Simulation summary

NbRu3 (space group Pm-3m, No. 221), on the lattice of NbNi3 by GGA-PBEsol (remark: without LO-TO splitting) → highest optical phonon frequency at Γ 322 cm^-1
Be4InIr (space group F-43m, No. 216) by GGA-PBEsol → K0 176 GPa
HfNiSi4Ti2 (space group Pm, No. 6) by r²SCAN → ΔEf -0.5 eV per atom
alpha-O4Sr2V (space group I4/mmm, No. 139), +3% biaxial strain in the (001) plane, other dimensions held by GGA-PBEsol → N(E) within ~0.2 eV of EF 0.425 states/eV per atom, spin polarisation in the vicinity of the Fermi level 84.76 %, highest spin moment of any atom 0.651 μ_B, E_strain 23.25 meV/atom, average in-plane stress (σxx + σyy)/2 (tensile > 0) 8.564 GPa
Ba2GeSe4 (space group P2_1/m, No. 11) by HSE → mean atomic volume 32 Å3/atom; vs measured: volume = 30.72 Å³/atom (diffraction)
AuPd4Sn (space group C2, No. 5) by HSE → mean atomic volume 16 Å3/atom
K5P2Rb (space group P3m1, No. 156) by Hartree-Fock → theoretical Eg (direct) 5.174 eV
AgAsF4 (space group P4/mmm) by HSE → theoretical Eg (direct) 3.421 eV
CdMgSSe (space group Pmm2, No. 25), -2.25% biaxial strain in the (001) plane by HSE → maximum first-shell Se–neighbour separation r_max 2.804 Å, out-of-plane strain ε⊥ for the (001) orientation 1.772 %
Cu2ZnSnO4 (space group C2/m) by HSEsol → theoretical bandgap energy 1.8 eV
B1 AlN, +2.4% shear strain between [110] and [001] by PBEsol on HSE06 bands+SOC → one-third of the trace of the electron mobility tensor at 300 K 615.7 cm²/Vs, directionally averaged hole mobility at 300 K 161.8 cm²/Vs; vs measured: unstrained AlN (P63mc): electron mobility = 426 cm²/(V s); unstrained AlN (wurtzite, P63mc): hole mobility = 14 cm²/(V s) (highest value)
Al5Hf (space group Cmmm, No. 65) by PET-OMat-S (machine-learned potential) (remark: doubtful: the cell is unstable against strain in DFT) → shear modulus (VRH average) 41.91 GPa, E_Hill 109.5 GPa, VRH Poisson's ratio 0.307, polycrystalline P-wave velocity 5.428 km s⁻¹, polycrystalline shear wave velocity 2.865 km s⁻¹, Debye temperature from elastic constants 370.9 K
N2SeS2O2 (space group C2/c), at 1.5 GPa by HSE06+D3(BJ) → mean atomic volume 16 Å3/atom
GeMoSi (space group P3_212, No. 153) by MACE-MPA-0 (machine-learned potential) → shear modulus (VRH average) 125.5 GPa, E_Hill 313.4 GPa, highest phonon frequency at q = 0 for the cell used in the calculation 321.7 cm^-1, E_mix (ref. MoSi2 and MoGe2, both P6222) 31.07 meV/atom, VRH Poisson's ratio 0.249, polycrystalline P-wave velocity 7.045 km s⁻¹
BrCl3KRbTl2 (space group Pm, No. 6) by EV93 → average ε∞ 2.934, mean long-wavelength refractive index 1.713
Al3As4In2P (space group I-4m2, No. 119) by r²SCAN+D3(BJ) → lowest optical phonon frequency at Γ (imaginary shown as negative) 50.26 cm^-1, average ε∞ 9.169, mean long-wavelength refractive index 3.028